Compound & Space group & System & experiment & Method & Remark & Result \\
\hline
MgCN2 & R-3m & - & formation enthalpy = -61 kcal/mol, or -0.661 eV/atom (298 K) & RPA@r²SCAN & - & heat of formation -0.67 eV atom⁻¹ \\
rhombohedral N2 S6 V1 & R3 & (0001) in-plane biaxial strain of +0.75% & - & r²SCAN+D3(BJ) & - & DOS within ~0.2 eV of E$_F$ 0.382 states/eV per atom; strain-induced change in total energy 0.911 meV/atom; mean in-plane normal stress in the tension-positive convention 1.155 GPa \\
monoclinic C3 Ge1 Si2 Sn1 Ta1 & Cm & - & - & r²SCAN & - & volumetric mass density 6.325 g/cm3; nearest-neighbor distance averaged over all atoms 1.988 Å; lattice constant a 6.186 Å; lattice parameter b 7.028 Å; c-axis lattice parameter 5.951 Å; lattice angle β of the conventional cell 109.5 ° \\
rhombohedral F6 Fr1 Os1 & R$\bar{3}$m & (10$\bar{1}$0) in-plane biaxial strain of +2% & - & HSE & - & largest local magnetic moment (spin contribution) 1.728 μB; strain-induced change in total energy 0.984 meV/atom; mean in-plane normal stress in the tension-positive convention 0.365 GPa \\
monoclinic Ba2 Ca1 Mg1 Se6 Zn2 & C2/m & - & - & PET-OMat-S (machine-learned potential) & - & bulk modulus B 31 GPa \\
tetragonal Au2 Ge2 Y1 & I4/mmm & at 9 GPa & - & HSEsol & - & softest optical mode frequency at q = 0 (negative if unstable) 54.84 1/cm \\
cubic Ag1 Pt1 Sc1 Zn1 & F$\bar{4}$3m & - & - & LDA & - & V/N 15.6 Å3/atom \\
Si2N2O & Cmc21 & -0.5% uniaxial strain along [001] & - & r²SCAN & - & strain-induced change in total energy 0.374 meV/atom; tension-positive uniaxial stress -1.660 GPa \\
rhombohedral Hf2 Ir1 Ti3 & R$\bar{3}$m & - & - & HSE & without LO-TO splitting & top zone-centre optical mode 360 1/cm \\
Ba6S5Te & C2/m & - & - & SevenNet-0 (machine-learned potential) & - & V/N 35.5 Å3/atom \\
tetragonal Cu5 Ga1 Zr1 & P4/mmm & - & - & r²SCAN & - & volumetric mass density 7.815 g/cm3; nearest-neighbor distance averaged over all atoms 2.503 Å; lattice constant a 4.286 Å; c-axis lattice parameter 5.536 Å; avg. 1NN shell distance (Cu site) 2.733 Å \\
Na2InBiI6 & R3 & - & - & r²SCAN+D3(BJ) & - & V/N 40.6 Å3/atom \\
VFe2Ga & Fm-3m & - & - & r²SCAN & - & V/N 11.4 Å3/atom \\
NbCoAg & P63/mmc & - & - & GGA-PBEsol & - & bulk modulus B 185 GPa \\
tetragonal Li2 Na2 S1 Se1 & P4mm & - & - & evGW0@r²SCAN & - & computed minimum direct energy gap 4.843 eV \\
Sc2IrCu & Fm-3m & +1.6% biaxial strain in the (110) plane & - & MGGAC & - & DOS within ~0.2 eV of E$_F$ 0.536 states/eV per atom; avg. Fermi velocity v$_F$ 4.940 10⁵ m/s \\
Sc2WB6 & P6/mmm & - & - & PET-OMAD-S (machine-learned potential) & without LO-TO splitting & top zone-centre optical mode 880 1/cm \\
Sn2MoS2Se4 & P-3m1 & - & - & rVV10 & doubtful: two programs disagree under rVV10 & net magnetic moment μ 0.22 μ_B/atom \\
trigonal Al5 Ga1 N5 P1 & P3m1 & (0001) in-plane biaxial strain of +3% & - & GGA-PBEsol & - & strain perpendicular to the (0001) plane -2.299 % \\
hexagonal Ag2 Pt1 Zn1 & P$\bar{6}$m2 & - & - & LDA & - & DOS within ~0.2 eV of E$_F$ 0.346 states/eV per atom; avg. Fermi velocity v$_F$ 8.603 10⁵ m/s \\
orthorhombic Al1 Ga1 Sc1 Zn1 & Pmmm & - & - & GGA-PBEsol & - & computed energy gap 0.00 eV \\
rhombohedral Ag3 Nb1 Se1 Te3 & R3m & - & - & AM05 & - & V/N 26.2 Å3/atom \\
orthorhombic As1 Ga3 P2 & C222 & in the In$_3$P$_2$As lattice & - & PBEsol+D3 & - & computed energy gap 0.00 eV \\
Heusler TiCu$_2$Al & - & ε_[110] = -3%, uniaxial & unstrained TiCu2Al (Fm-3m): volume = 13.66 Å³/atom (diffraction) & LDA & - & V/N 12.7 Å3/atom \\